First-principles data

Crystal	Symmetry	Theory	Average volume per atom [Å3/atom]	lab value
monoclinic Er2 O7 Si2	C2/m, no. 12	DFT-r2SCAN	13	Er2 O7 Si2 (P21/c): volume = 12.69 Å³/atom (diffraction)